Computed values

[r2SCAN meta-GGA] BaAuSn in P63/mmc, +1.5% biaxial strain in the (11-20) plane: strain normal to the (11-20) plane = -1.672 %
[DFT (PBEsol)] monoclinic GaAl3PN3 in #6: transverse speed of sound in a polycrystal = 4.760 km/s, elastic Debye temperature = 678.0 K
[HSE06 hybrid DFT] tetragonal Cu2InAlTe4 in #121: calculated smallest direct gap = 1.154 eV
[OFR2] rhombohedral ZnGePAs in #160, at a pressure of 4 GPa: volume = 20.1 Å³ per atom
[M06-SX] rhombohedral AuGaSe2 in #166: calculated band gap = 1.01 eV
[HSE06 hybrid DFT] hexagonal TiZr3Nb2N6 in #187 (remark: without LO-TO splitting): top optical phonon = 682 cm⁻¹
[LAK] CdYAl in P63/mmc: density of states within about 0.2 eV of the Fermi level = 0.580 states/eV per atom
[rigid-ion Morse (force field)] tetragonal SrCaO2 in #141: elastic constant C44 = 36.25 GPa, Poisson's ratio (Hill average) = 0.268, longitudinal speed of sound in a polycrystal = 6.099 km/s, transverse speed of sound in a polycrystal = 3.433 km/s, elastic Debye temperature = 458.1 K
[HSE06 hybrid DFT] rhombohedral Cd3Pb2STe4 in #160: energy of formation = -0.44 eV per atom
[r2SCAN meta-GGA] B2 FeSi, +1% equibiaxial strain in (110) (remark: without LO-TO splitting): top optical phonon = 349 cm⁻¹ [experiment: unstrained FeSi (cubic B20, P213): highest zone-centre phonon = 454 cm⁻¹ (single crystal, 4 K, far-infrared reflectivity)]
[r²SCAN+SOC] B19 WIr in #51, -0.8% equibiaxial strain in (001): density of states within about 0.2 eV of the Fermi level = 0.603 states/eV per atom, mean Fermi velocity = 5.380 10⁵ m/s, energy relative to the unstrained cell = 4.641 meV/atom, mean in-plane stress, positive in tension = -6.334 GPa
[rev-vdW-DF2] tetragonal Ta3W2Mo in #123: density of states within about 0.2 eV of the Fermi level = 0.721 states/eV per atom
[GW (G0W0 from r²SCAN)] YNbO4 in P2/c, on the lattice of InNbO4: calculated smallest direct gap = 5.393 eV [experiment: unstrained YNbO4 (C2/c): band gap = 4.1 eV (powder, absorption edge and luminescence excitation)]
[HSE06 hybrid DFT] tetragonal Au5Cu in #123: calculated band gap = 0.00 eV
[MACE-MPA-0 (machine-learned potential)] orthorhombic TaVGa in #74, +0.5% equibiaxial strain in (100) (remark: without LO-TO splitting): top optical phonon = 292 cm⁻¹
[HSE06 hybrid DFT] M-YTaO4 in C2/c, at 3 GPa (remark: without LO-TO splitting): top optical phonon = 839 cm⁻¹ [experiment: YTaO4 (C2/c) at ambient pressure: highest zone-centre phonon = 825 cm⁻¹ (powder, Raman at room temperature)]
[r2SCAN meta-GGA] orthorhombic Y2CoRu3P4 in #21: lattice constant a = 5.600 Å, lattice constant b = 9.608 Å, lattice constant c = 5.598 Å, density = 7.320 g/cm³, mean distance to the nearest neighbour = 2.448 Å, shortest distance from Co to its first shell of neighbours = 2.291 Å
[EAM (force field)] trigonal Ag2CuAl9 in #164: volume = 16.3 Å³ per atom
[DFT (PBEsol)] Cs2AgTaSe4 in Fddd, +2% uniaxial strain along [010]: static permittivity = 7.6
[optPBE-vdW] trigonal Ca2Al2Se5 in #164: energy of formation = -1.40 eV per atom
[DFT (PBEsol)] tetragonal Mo2RuIr5Al4 in #139, +1.6% strain along [100], no Poisson relaxation: density of states within about 0.4 eV of the Fermi level = 0.325 states/eV per atom, energy relative to the unstrained cell = 4.976 meV/atom, uniaxial stress, positive in tension = 7.136 GPa
[WC] hexagonal BaPdO3 in #194: calculated band gap = 1.41 eV
[PBEsol+D3(BJ)] La2CuSi in Amm2: density of states within about 0.2 eV of the Fermi level = 0.873 states/eV per atom, mean Fermi velocity = 2.711 10⁵ m/s
[PET-MAD-S 1.6 (machine-learned potential)] hexagonal Zr6NiGa2 in #189, at a pressure of 4 GPa: volume = 19.2 Å³ per atom